Relaxed structures from a DFT study of Re on As's site in As2Te3 (C2/m)

They can include metastable forms and reference structures, such as a clean host or a free molecule. Learned potentials proposed many of the starting structures, and made any amorphous part.

A periodic cell (19 As, 1 Re and 30 Te atoms, charge +4), relaxed in DD-RSH-CAM:
50
Lattice="-0.8559 0 9.9521 7.3066 -10.0542 0.0239 7.3066 10.0542 0.0239" pbc="T T T"
Te 5.513 -1.929 0.18
Te 5.479 1.943 0.158
Te 5.363 -6.147 0.349
Te 5.382 6.152 0.336
Te 12.636 -0.002 0.431
As 10.145 -3.839 1.386
As 10.087 -0.008 1.393
As 10.124 3.828 1.38
As 3.022 -2.292 1.522
As 3.006 2.317 1.472
Te 7.2 -0.006 2.441
Te 7.335 -4.096 2.636
Te 7.33 4.082 2.623
Te 7.829 -8.073 2.91
Te 7.86 8.059 2.89
Te 3.676 -4.12 3.486
Te 10.633 -2.005 3.508
Te 10.631 2.006 3.488
Te 3.678 4.088 3.476
Te 3.957 -0.014 3.554
As 8.069 -2.005 4.065
As 8.071 1.998 4.058
As 8.477 -5.967 4.385
As 8.464 5.945 4.374
As 1.529 0.007 4.53
As 5.099 -2.013 5.51
As 5.108 2.022 5.521
As 5.359 6.081 5.738
As 5.36 -6.071 5.757
As 12.753 0.01 5.783
Te 10.235 0.009 6.493
Te 10.144 -4.006 6.607
Te 10.138 4.026 6.642
Te 2.773 -1.907 6.793
Te 2.777 1.9 6.791
Te 5.952 0.003 7.125
Te 6.239 -4.03 7.154
Te 6.224 4.034 7.155
Te 6.325 -8.069 7.329
Te 6.327 8.076 7.314
As 3.599 -4.218 8.536
As 10.944 -1.893 8.539
As 10.936 1.89 8.547
As 3.624 4.23 8.508
Re 3.656 -0.03 8.618
Te 8.379 -1.987 9.563
Te 8.368 1.956 9.561
Te 8.394 -6.014 9.702
Te 8.39 6.044 9.719
Te 1.462 -0.004 9.858

A periodic cell (20 As and 30 Te atoms), relaxed in DD-RSH-CAM:
50
Lattice="-0.8559 0 9.9521 7.3066 -10.0542 0.0239 7.3066 10.0542 0.0239" pbc="T T T"
Te 5.356 -6.028 0.325
Te 5.386 -2.011 0.317
Te 12.65 0.018 0.329
Te 5.4 2.026 0.299
Te 5.375 6.063 0.289
As 10.173 -4.012 1.418
As 2.869 -2 1.4
As 10.134 0.033 1.404
As 2.881 2.017 1.381
As 10.151 4.049 1.424
Te 7.583 -8.026 2.815
Te 7.582 -4.013 2.83
Te 7.545 0.01 2.821
Te 7.534 4.048 2.802
Te 7.564 8.079 2.805
Te 3.722 -4.014 3.359
Te 11.061 -1.98 3.379
Te 3.76 0.003 3.366
Te 11.013 2.032 3.372
Te 3.775 4.032 3.364
As 8.637 -6.016 4.301
As 8.619 -1.989 4.299
As 1.312 0.028 4.265
As 8.57 2.032 4.281
As 8.575 6.056 4.278
As 5.051 6.044 5.641
As 5.112 -6.028 5.702
As 5.136 -2.006 5.703
As 12.375 0.009 5.689
As 5.087 2.01 5.672
Te 9.932 -4.016 6.629
Te 2.687 -2.004 6.613
Te 9.932 0.024 6.62
Te 2.654 2.013 6.609
Te 9.97 4.038 6.619
Te 6.13 4.039 7.117
Te 6.123 8.058 7.117
Te 6.131 -8.043 7.161
Te 6.163 -4.026 7.182
Te 6.153 0.018 7.164
As 3.546 -4.003 8.556
As 10.844 -1.982 8.57
As 3.575 0.007 8.569
As 10.842 2.036 8.582
As 3.569 4.041 8.55
Te 1.057 0.011 9.643
Te 8.359 -6.025 9.681
Te 8.336 -2.015 9.671
Te 8.324 2.035 9.663
Te 8.343 6.064 9.659

A periodic cell (19 As, 1 Re and 30 Te atoms, charge -1, net moment 1 μB), relaxed in HSE06:
50
Lattice="-0.8559 0 9.9521 7.3066 -10.0542 0.0239 7.3066 10.0542 0.0239" pbc="T T T"
Te 5.455 1.774 0.049
Te 5.423 -2.018 0.172
Te 5.395 5.998 0.249
Te 12.617 -0.05 0.325
Te 5.368 -6.084 0.378
As 10.233 -4.105 1.348
As 3.071 1.86 1.327
As 2.997 -2.02 1.407
As 10.123 -0.031 1.398
As 10.186 4.041 1.555
Te 7.678 -8.132 2.814
Te 7.566 -4.128 2.78
Te 7.515 -0.062 2.795
Te 7.536 4.059 2.779
Te 7.607 8.072 2.896
Te 3.861 3.987 3.337
Te 3.781 -4.055 3.423
Te 11.004 -2.044 3.373
Te 3.876 -0.084 3.377
Te 10.967 1.98 3.457
As 8.708 -6.129 4.245
As 8.569 -2.113 4.24
As 8.483 1.991 4.22
As 1.436 -0.033 4.293
As 8.652 6.078 4.326
As 5.465 2.27 5.563
As 4.917 6.136 5.562
As 12.335 0.068 5.682
As 5.112 -5.962 5.755
As 4.838 -1.6 6.312
Te 3.061 1.796 6.567
Te 9.843 -4.065 6.667
Te 9.928 0.009 6.662
Te 9.974 3.998 6.688
Te 2.292 -2.075 6.873
Te 6.205 4.29 7.053
Te 6 8.073 7.083
Te 6.109 -8.059 7.169
Te 6.095 -4.005 7.267
Te 6.404 0.465 7.295
Re 3.891 -0.246 8.174
As 10.793 -1.982 8.518
As 3.626 3.99 8.493
As 3.551 -4.192 8.647
As 10.813 1.985 8.623
Te 1.498 -0.083 9.502
Te 8.462 -6.156 9.646
Te 8.321 -2.059 9.705
Te 8.333 2.033 9.757
Te 8.359 5.966 9.784

A periodic cell (19 As, 1 Re and 30 Te atoms, charge -1, net moment 1 μB), relaxed in DD-RSH-CAM with forces of up to 0.11 eV/Å left:
50
Lattice="-0.8559 0 9.9521 7.3066 -10.0542 0.0239 7.3066 10.0542 0.0239" pbc="T T T"
Te 5.456 1.773 0.055
Te 5.446 -2.009 0.187
Te 5.413 6.005 0.279
Te 5.383 -6.096 0.402
Te 12.623 -0.048 0.367
As 3.046 1.868 1.332
As 10.227 -4.108 1.37
As 2.983 -2.029 1.411
As 10.105 -0.031 1.412
As 10.173 4.025 1.552
Te 7.53 -4.124 2.736
Te 7.495 4.062 2.735
Te 7.634 -8.118 2.785
Te 7.461 -0.067 2.764
Te 7.572 8.064 2.854
Te 3.841 3.988 3.339
Te 3.768 -4.06 3.427
Te 10.955 -2.041 3.393
Te 3.849 -0.086 3.401
Te 10.931 1.98 3.478
As 8.663 -6.127 4.236
As 8.495 -2.112 4.231
As 8.415 1.999 4.197
As 1.383 -0.038 4.275
As 8.621 6.082 4.309
As 5.5 2.274 5.566
As 4.969 6.147 5.587
As 12.396 0.073 5.712
As 5.18 -5.966 5.775
As 4.868 -1.609 6.301
Te 9.962 0.011 6.648
Te 3.075 1.794 6.572
Te 9.87 -4.063 6.66
Te 10.019 4.004 6.67
Te 2.309 -2.077 6.856
Te 6.238 4.29 7.073
Te 6.045 8.074 7.124
Te 6.165 -8.054 7.212
Te 6.143 -3.985 7.274
Te 6.438 0.451 7.287
Re 3.919 -0.251 8.175
As 10.805 -1.987 8.544
As 3.625 3.998 8.488
As 10.821 1.972 8.614
As 3.584 -4.201 8.652
Te 1.501 -0.083 9.486
Te 8.445 -6.157 9.629
Te 8.309 -2.054 9.689
Te 8.319 2.033 9.728
Te 8.359 5.963 9.758
